Calculated properties

| crystal | symmetry | case | theory | remark | result | measured |
|---|---|---|---|---|---|---|
| As2 Cd1 Cs2 K2 | No. 166 | - | DFT-LDA | - | electron effective mass 0.27 m_e | - |
| Al7 As3 Sb4 | No. 160 | neutral antisite antimony on the arsenic sublattice (Sb(As)) (site 3 of 3), 42-atom cell, from the pure elements | HSE | doubtful: it includes the strain energy of another functional's geometry | defect formation enthalpy ΔH_f 0.6 eV | - |
| Ni3Si4 | R-3m | - | SevenNet-l3i5 (machine-learned potential) | - | E_f -0.4 eV per atom | - |
| In1 Pd7 Sb2 | No. 139 | neutral vacancy on the antimony sublattice (V(Sb)), 30-atom cell, from the pure elements | r2SCAN+SOC | doubtful: it includes the strain energy of another functional's geometry | defect formation enthalpy ΔH_f 3.0 eV | - |
| Pb5SnTe6 | C2/m | (010) surface, 20.4 Å film | WC | - | IP 4.3 eV | - |
| Br4 Cs2 I2 Sn1 | No. 139 | - | PET-OMat-S+D3(BJ) (machine-learned potential) | - | polycrystalline shear modulus in the Voigt-Reuss-Hill approximation 5.74 GPa; isotropic Young's modulus in the Voigt–Reuss–Hill (VRH) scheme 14.90 GPa; stiffness matrix element C11 20.16 GPa; stiffness matrix element C12 5.45 GPa; stiffness matrix element C13 10.60 GPa; stiffness matrix element C33 16.47 GPa | - |
| H1 K1 S1(11-20) surface | No. 160 | 12.3 Å film | HSE | - | computed direct gap E_g,dir 4.072 eV | - |
| ordered YMg0.5Zn11.5 | No. 8 | - | vdW-DF | - | average DOS within approximately ±0.4 eV of the Fermi level 0.228 states/eV per atom | - |
| Ag1 Cs1 Na2 O2 | No. 69 | - | DD-RSH-CAM | - | median optical transition energy E_med 8.226 eV | - |
| LiNbO3-type ZnGeO3 | No. 161 | phosphorus-on-oxygen substitution (P(O)), 1 in 24 | DFT-LDA | - | cell spin magnetic moment 1 Bohr magnetons; largest atomic spin magnetic moment 0.677 Bohr magnetons | - |
| SrMgSn | Pnma | - | GGA-PBEsol | - | V/N 29 Å^3/atom | volume 29.35 Å³/atom (diffraction) |
| Fe1 Ni6(10-11) surface | No. 148 | 8.2 Å film | HLE17 | - | work function 4.8 eV | - |